Simulation summary

With r²SCAN, we obtain for K2CuP4O12 in P21/c (remark: the magnetic order is undecided) a maximum local moment m_max of 0.70 μB, a magnetization of 0.04 T and an energetic preference for ferromagnetism over the lowest-lying alternative ordering of 0.0 meV per magnetic atom.
Calculations on KPd2P4 in I4/mmm with r²SCAN yield a weighted surface energy of the Wulff shape of 0.49 J/m2, a percentage of total facet area from the dominant form in the equilibrium morphology of 53 %, a degree of flatness of the equilibrium particle shape of 1.023, an elongation of the equilibrium morphology of 1, a sphericity of the equilibrium crystal shape of 0.95 and a formation energy of a 5 nm nanoparticle of -0.405 eV per atom.
With r²SCAN, we obtain for a (041) slab of Mn₂Pt₅Ge in Pbam, orthorhombic a WF of 4.98 eV.
Calculations on Mn₁₁Sb₈ in Pmn2₁, orthorhombic with r²SCAN (remark: the magnetic order is undecided) yield a magnetization M of 0.65 μ_B/atom.
With a search for surface states (r²SCAN), we obtain for LaTaON₂ in Fmmm, orthorhombic (remark: may differ on a face or cut of like energy; the crystal distorts in a learned potential) a computed energy depth to which empty surface states extend into the bandgap of 0.00 eV, a computed in-gap extent of occupied surface states above the bulk VBM of 0.00 eV and a computed combined extension of occupied and unoccupied surface states into the gap of 0.00 eV.
With r²SCAN, we obtain for PtAu in R-3m a calculated density of 19.96 g/cc, a cohesive energy of 4.53 eV per atom and a density of states at the Fermi energy of 0.47 per eV per atom.
With HSE06+D3, we obtain for low-temperature GeS₂ in Fdd2, orthorhombic a magnetization M of 0.00 μ_B/atom.
With the study of doping limits (r²SCAN+rVV10, against HSE06's band edges), we obtain for chalcopyrite AgAlSe₂ an E_C − E_F at the n-type doping limit of 0.92 eV and a p-type Fermi-level pinning energy above the valence-band maximum of -0.12 eV.
Calculations on the (001) surface of SrZnF4 in I41/a with r²SCAN yield a γ_surf of 0.54 J/m2.
With r²SCAN, we obtain for CuSbAs₂ in P2₁/c, monoclinic an enthalpy of formation of 0.03 eV per atom.
Calculations on a (102) slab of La₃CuSi₂ in Pnma, orthorhombic with r²SCAN+rVV10 yield a γ_surf of 1.07 J/m2.
Calculations on La3PbO in Pm-3m with r²SCAN+rVV10 yield a magnetization M of 0.00 μ_B/atom.
Calculations on BaSr₃Zr₄O₁₂ in P4/mmm, tetragonal with HSE yield a computed bandgap of 4.77 eV.
With r²SCAN, we obtain for Pd₁₅SnB₈ in Cm, monoclinic a rigidity modulus of 39 GPa and a Young's modulus of elasticity of 108 GPa.
With r²SCAN, we obtain for Zr3Te2 in I4/mmm a calculated density of 6.61 g/cc, a formation energy with respect to competing phases of 29 meV per atom, a cohesive energy of 5.17 eV per atom and a density of states at the Fermi energy of 0.37 per eV per atom.
Calculations on ZrMnAl in Amm2 with r²SCAN yield a cell volume per atom of 17.3 Å³/atom.
With RPA, on RPBE's structures, we obtain for a (201) slab of ordered Ta₀.₇₅Nb₀.₂₅C in Cmmm, orthorhombic (sites: 1) a ΔE_H* (RPA) of 0.10 eV.
With r²SCAN, we obtain for a neutral oxygen vacancy in X2-Sc₂SiO₅ (oxygen-rich environment) an E_form of 6.05 eV.
Calculations on a (11-21) slab of C40 TaGe₂ with the study of adsorption in BEEF-vdW (on RPBE's structures) yield a BEEF-vdW ensemble uncertainty in the O adsorption energy of 0.23 eV.
Calculations on MgCdZn₂Te₄ in I-4, tetragonal with r²SCAN yield a magnetization M of 0.00 μ_B/atom.
Calculations on ScAlB4 in Cmmm with r²SCAN+rVV10 yield a B_0 of 194 GPa.
Calculations on a neon interstitial in Hf₂Al₃C₄ in P6₃/mmc, hexagonal with r²SCAN yield a binding energy of a single interstitial Ne atom of -4.79 eV, a volume occupied by a single inserted Ne atom of 9.2 Å3 and a Δμ_tot of the cell upon incorporation of a single Ne atom of 0.00 μB.
Calculations on RbYO₂ in R-3m, rhombohedral with PBEsol ΔSCF, scaled to measurement yield an estimated position of the lowest-energy 4f–5d absorption of trivalent cerium of 2.31 eV.
Calculations on Co₅Pt₄ in I4/mmm, tetragonal with r²SCAN yield a signed spin polarisation of the current (majority +, minority −) of 65 %, a minimum plasma frequency over all directions of 5.41 eV, a plasma frequency maximized over polarization directions of 5.82 eV, a resistivity–mean free path product of 10.2 10⁻¹⁶ Ω m², a (ρλ)_min (best transport axis) of 8.1 10⁻¹⁶ Ω m² and a resistivity scaling figure of merit ρ_0 × λ (worst axis) of 11.7 10⁻¹⁶ Ω m².
Calculations on a (01-18) slab of CaNi₄O₈ in R-3m, rhombohedral with r²SCAN yield a γ_surf of 0.91 J/m2.
With r²SCAN, we obtain for Cu₁₆Fe₇ScSn₈Se₃₂ in I-42m, tetragonal a cell volume per atom of 23.2 Å³/atom.
With r²SCAN, we obtain for Li2TmPd2 in I4/mmm a calculated density of 7.72 g/cc, a formation energy with respect to competing phases of 0 meV per atom and a density of states at the Fermi energy of 0.37 per eV per atom.
Calculations on Sr₇GaRu₈F₄₈ in P1, triclinic with r²SCAN yield a cell volume per atom of 13.5 Å³/atom.
With r²SCAN, we obtain for Li₃Zn(CO₃)(PO₄) in P2₁, monoclinic a magnetization M of 0.00 μ_B/atom.
Calculations on LiInSi₂O₆ pyroxene (gap: HSE06, wavelength: 589, thickness: 500) with r²SCAN with independent particles and HSE06's gap, where absorption reaches 1 per μm (remark: by direct transitions alone, 0.23 eV above the indirect gap) yield an optical absorption edge taken at α = 1 μm⁻¹ of 5.91 eV.
Calculations on double perovskite Sr₂ErMoO₆ with r²SCAN yield a calculated density of 6.48 g/cc, a formation energy with respect to competing phases of -1 meV per atom and a density of states at the Fermi energy of 0.11 per eV per atom.
With r²SCAN+rVV10, we obtain for Nb₂S₃ in P2₁/m, monoclinic a cell volume per atom of 17.9 Å³/atom.